DFT results

DFT (LDA) run on Al5As4Sb (Imm2), +1.2% biaxial strain in the (001) plane finished: total energy per atom referenced to zero strain = 2.080 meV atom⁻¹, mean biaxial stress (tension positive) = 1.198 GPa
WC run on Pd1 V2 (Fmmm, orthorhombic) finished: electronic density of states near the Fermi level (within about 0.4 eV) = 1.065 states/eV per atom
DFT-HSE06 run on Rb1 Se4 Tl1 Y2 (P-6m2, hexagonal), (11-20) biaxial strain, ε = +1% finished: average volume per atom = 30.3 Å3/atom
DFT-r2SCAN run on Ca2 Cd1 Mg1 P4 Sr2 (Cm, monoclinic) finished: computed energy band gap = 1.49 eV
r2SCAN+D3(BJ)-ATM run on Cu2 Ga1 In1 O4 (P-6m2, hexagonal) finished: ε(0) = 9.4
HSE06+D3(BJ) run on titanium(IV) selenide (P63mc, hexagonal), (0001) biaxial strain, ε = -1.6% finished: electronic density of states near the Fermi level (within about 0.2 eV) = 0.175 states/eV per atom
HSEsol run on MgAgZn2Te4 (Ama2) finished: electronic density of states near the Fermi level (within about 0.4 eV) = 0.323 states/eV per atom
SevenNet-0 (machine-learned potential) run on SrAlGeH (P3m1), +2% biaxial strain in the (10-10) plane finished: softest optical mode frequency at q = 0 (negative if unstable) = 78.03 1/cm
DFT-PBEsol run on La3LuBiSb3 (Amm2), +1.5% biaxial strain in the (001) plane, other dimensions held finished: electronic density of states near the Fermi level (within about 0.2 eV) = 0.148 states/eV per atom, total energy per atom referenced to zero strain = 5.739 meV atom⁻¹, mean biaxial stress (tension positive) = 1.901 GPa
TASK run on C8H4As2 (P21/c) finished: computed minimum vertical band gap = 2.195 eV
PBEsol+DMFT run on Cr1 Ni1 W1 (Imma, orthorhombic), (010) biaxial strain, ε = -2% finished: max. long-lived d moment (PM state) = 0.286 μ_B, largest instantaneous d-electron local moment = 1.954 μ_B, mass enhancement m*/m = 1.283
MACE-MPA-0 (machine-learned potential) run on Al1 O4 W1 (Cmmm, orthorhombic), under biaxial strain of +1.5% in the (001) plane, other dimensions fixed (remark: doubtful: it relaxed to a cell whose proportions differ from the given one's by over 8%) finished: total energy per atom referenced to zero strain = 6.722 meV atom⁻¹, mean biaxial stress (tension positive) = 6.505 GPa
PBEsol+D3(BJ) run on Ba2 O3 Zn1 (Immm, orthorhombic), -1% uniaxial deformation along [100] finished: average volume per atom = 16.7 Å3/atom [lab value: unstrained Ba2 O3 Zn1 (C2/c): volume 17.36 Å³/atom (diffraction)]
DFT (LDA) run on Ta2SC (P63/mmc) finished: computed energy band gap = 0.00 eV
DFT-HSE06 run on SrCrO4 (Pnma), on the lattice of BaCrO4 finished: lowest photon energy hν with α ≥ 10 μm⁻¹ = 4.078 eV, reflectivity R(λ = 589 nm) = 12.38 %, refractive index at 589 nm = 2.086, k (589 nm) = 0.000, refractive index at 193 nm = 2.082, k (193 nm) = 1.084 [lab value: unstrained SrCrO4 (P21/c): refractive index 2.01]
MS0 run on neptunium(III) chloride (P63/m, hexagonal), +0.5% uniaxial deformation along [0001] finished: average volume per atom = 25.1 Å3/atom [lab value: unstrained NpCl3 (P63/m): volume 25.36 Å³/atom (diffraction)]
SevenNet-l3i5 (machine-learned potential) run on Cr1 N4 Nb3 (R-3m, rhombohedral) finished: C44 = 91.64 GPa, Hill-averaged Poisson ratio = 0.443, polycrystalline longitudinal sound velocity = 6.487 km/s, transverse elastic wave velocity in the polycrystal = 2.080 km/s, Debye temperature (elastic) = 323.5 K
MACE-MPA-0 (machine-learned potential) run on Al1 La2 Rh3 (R-3m, rhombohedral) finished: softest optical mode frequency at q = 0 (negative if unstable) = 71.15 1/cm
DFT-r2SCAN run on Ge3 Se2 Sn1 Te2 (P4mm, tetragonal), +1.6% uniaxial deformation along [110] finished: average volume per atom = 26.9 Å3/atom
AM05 run on Al2 Co1 Cu1 Ru2 Ti2 (P-4m2, tetragonal), P-4m2 ordering, 100% unlike pairs finished: electronic density of states near the Fermi level (within about 0.4 eV) = 0.563 states/eV per atom
DFT-r2SCAN run on Ni3Ti-type TiPt3, (0001) biaxial strain, ε = -2% finished: a-axis lattice constant = 5.445 angstrom, lattice parameter c = 9.198 angstrom, D_calc = 17.81 g/cm³, average nearest-neighbor distance ⟨dNN⟩ = 2.720 angstrom, minimum first-shell distance around Pt = 2.716 angstrom, longest Pt–neighbour distance in the first coordination sphere = 2.787 angstrom [lab value: unstrained TiPt3 (D0_24, Ni3Ti type, P63/mmc): a = 5.52, c = 9.029 Å]
AM05 run on Ta5WV4 (P4/mmm) finished: electronic density of states near the Fermi level (within about 0.2 eV) = 1.517 states/eV per atom
DFT-HSE06 run on Al3 As1 In1 Sb3 (P3m1, trigonal) (remark: doubtful: it includes the strain energy of another functional's geometry) finished: ΔHf = -0.31 eV atom⁻¹
MS-B86bl run on cubic perovskite caesium cadmium fluoride finished: median optical excitation energy = 13.48 eV